First-principles data

Measurements on LaTiO3 (Pm-3m) find a volume of 12.05 Å³/atom (diffraction). With DFT-r2SCAN, we obtain for cubic perovskite LaTiO₃ a cell volume per atom of 12.2 A^3/atom.
Calculations on Rb2AgAsI6 (space group Fm-3m) (at 2 GPa) with PET-OMAD-S (machine-learned potential) yield a cell volume per atom of 35.5 A^3/atom.
As measured, SiC (R3m) has a volume of 10.33 Å³/atom (diffraction). With DFT-PBEsol, we obtain for monoclinic SiC (space group C2/c, no. 15) a cell volume per atom of 10.2 A^3/atom.
Calculations on orthorhombic Fe₂Cu₅Al (space group Pbam, no. 55) with DFT-PBE yield a cell volume per atom of 12.3 A^3/atom.
With DFT-PBEsol, we obtain for half-Heusler LuPtBi a cell volume per atom of 23.7 A^3/atom.
Measurements on unstrained PbAs2S4 (Pnma) find a volume of 23.16 Å³/atom (diffraction). Calculations on PbAs2S4 (space group Pnma) (-0.75% biaxial strain in the (010) plane) with DFT-PBE yield a cell volume per atom of 23.2 A^3/atom.
With DFT-PBE, we obtain for trigonal ScTiAl₂O₆ (space group P3̄m1, no. 164) a cell volume per atom of 10.4 A^3/atom.
When unstrained CoB (Pnma) is measured, the volume is 7.86 Å³/atom (diffraction). Calculations on orthorhombic CoB (space group Pnma, no. 62) (uniaxial [100] strain of +1%) with DFT-PBEsol yield a cell volume per atom of 7.5 A^3/atom.
As measured, BaZnF4 (Cmc21) has a volume of 14.79 Å³/atom (10 K, diffraction). With SevenNet-0 (machine-learned potential), we obtain for rhombohedral BaZnF₄ (space group R3̄m, no. 166) a cell volume per atom of 15.7 A^3/atom.
With DFT-r2SCAN, we obtain for orthorhombic Ta₆NbC₇ (space group Immm, no. 71) a cell volume per atom of 11.1 A^3/atom.
With GFN1-xTB (tight binding), we obtain for monoclinic ordered Ga₁.₅Al₀.₅O₃ (space group Cm, no. 8) (uniaxial [001] strain of -0.75%) a cell volume per atom of 11.0 A^3/atom.
When PbSnO3 (Fd-3m) at ambient pressure is measured, the volume is 15.39 Å³/atom (diffraction). With DFT-PBE, we obtain for cubic perovskite PbSnO₃ (space group Pm3̄m, no. 221) (at 9 gigapascals) a cell volume per atom of 13.2 A^3/atom.